1. MgSr2BaTe4 in No. 10: WC V/N 35 Å³/atom
2. ZrMo2O8 in C2/m, -0.8% uniaxial strain along [001]: rev-vdW-DF2 electron effective mass 1.00 m0
3. Ru7Al in No. 225: SOGGA V/N 13 Å³/atom
4. RbFeF6 in R-3m: LAK magnetization M 0.4 Bohr magnetons per atom
5. C10H4F2O2Te in No. 62: HSE06+D3 calculated bandgap 3.7 eV
6. ZnUSr2O6 in No. 225: PET-OMat-S (machine-learned potential) longitudinal wave velocity of the polycrystalline aggregate 5.097 km/s, aggregate shear-wave velocity VS 2.539 km/s, Debye temperature from elastic wave velocities 348.4 K
7. Al5Cu2Ti in No. 139: r²SCAN elastic modulus C33 169.8 GPa, elastic modulus C44 101.0 GPa, Poisson's ratio (Voigt–Reuss–Hill average) 0.253, longitudinal wave velocity of the polycrystalline aggregate 7.024 km/s, aggregate shear-wave velocity VS 4.041 km/s, Debye temperature from elastic wave velocities 551.1 K
8. Co2HfZr2S8 in C2/m: r²SCAN (remark: doubtful: a missing or small moment may come from starting with too little spin, or none) DOS within ~0.4 eV of EF 0.398 states/eV per atom
9. Al2Hg4Y3 in No. 12, using the Y3Zn4Al2 cell parameters: r²SCAN average nearest-neighbor distance ⟨dNN⟩ 2.667 Å, mean bond length between the Hg site and its 3 nearest neighbours 2.617 Å
10. urea (CH4N2O) in No. 113, at 6 GPa: r2SCAN+D3(BJ) V/N 7 Å³/atom [expt.: CH4N2O (P-421m) at ambient pressure: volume 9.11 Å³/atom (293 K, diffraction)]
11. CBrN in I4mm: rVV10 electron effective mass 0.68 m0
12. N2O in No. 62: r2SCAN+D3(BJ) calculated direct band gap 6.333 eV
13. Rb4HfSe4 in I-42m, +1.5% biaxial strain in the (001) plane: r²SCAN energy relative to the unstrained structure 1.631 meV per atom, mean in-plane stress σ∥ (positive = tensile) 0.364 GPa
14. V3FeP4 in No. 6: GGA-PBEsol magnetization M 0.1 Bohr magnetons per atom
15. C4Cl3CoO4Ge in No. 146, at 1.5 GPa: r2SCAN+rVV10 calculated direct band gap 3.332 eV
16. Al2HgO4 in No. 111: GGA-PBEsol lowest Γ-point phonon frequency excluding acoustic modes (imaginary reported as negative) 56.39 cm⁻¹
17. BiAg3Rb2NaSb in No. 160: HSE calculated direct band gap 1.576 eV, mh* (harmonic average over directions) 1.320 m0
18. Ga3Ca3Si2SbO14 in No. 150, (0001) in-plane biaxial strain of +1.5%: DD-RSH-CAM calculated bandgap 7.2 eV
19. Ga2PdHf6 in No. 189: r²SCAN density 12.35 g/cm3, average nearest-neighbor distance ⟨dNN⟩ 2.804 Å, lattice parameter along the a axis 7.811 Å, unit-cell edge length c 3.352 Å, mean bond length between the Pd site and its 6 nearest neighbours 2.677 Å
20. ScRhSnAl4 in P4/mmm, -1% biaxial strain in the (100) plane: SOGGA V/N 17 Å³/atom
21. CoFe3N4 in No. 215, (001) biaxial strain, ε∥ = +1.5%, ε⊥ = 0: PET-OMat-S (machine-learned potential) energy relative to the unstrained structure 6.928 meV per atom, mean in-plane stress σ∥ (positive = tensile) 7.578 GPa
22. ramsdellite-type TiO2, [001] axis strained uniaxially by +1.2%: SCAN0 calculated bandgap 5.2 eV [expt.: unstrained TiO2 (phase not stated): band gap 3.21 eV (approximate)]
23. GaIn3N3Sb in No. 156, uniaxial [0001] strain of +1.5%, laterally clamped: r2SCAN+rVV10 calculated bandgap 0.0 eV
24. Al2CoIr2FeMn2 in No. 115: vdW-DF-cx DOS within ~0.2 eV of EF 0.721 states/eV per atom, spin polarisation of the electronic states near the Fermi level 95.69 %, largest local magnetic moment (spin contribution) 2.715 μ_B
25. GaIn3As3P in No. 123, (001) biaxial strain, ε∥ = +2.4%, ε⊥ = 0: PBEsol+D3(BJ) calculated bandgap 0.0 eV
26. Cu2InGaSe4 in I-4: PET-OMAD-S (machine-learned potential) E_f -0.3 eV per atom
27. LiSrAs in No. 194: r²SCAN E_f -1.2 eV per atom
28. Sn3U in No. 123, (110) in-plane biaxial strain of +4.5%: GGA-PBEsol out-of-plane strain normal to (110) -2.299 %
29. GaV3O8 in No. 8, spin-restricted: GGA-PBEsol V/N 11 Å³/atom
30. ordered ZnS0.25Se0.75 in No. 6: HSE ΔE vs. Pmn21 order 3.058 meV per atom
31. orthorhombic IrSi, [010] axis strained uniaxially by +1.5%: r²SCAN calculated bandgap 0.0 eV
32. Ga2Co2Sc in No. 139: GGA-PBEsol E_f -0.3 eV per atom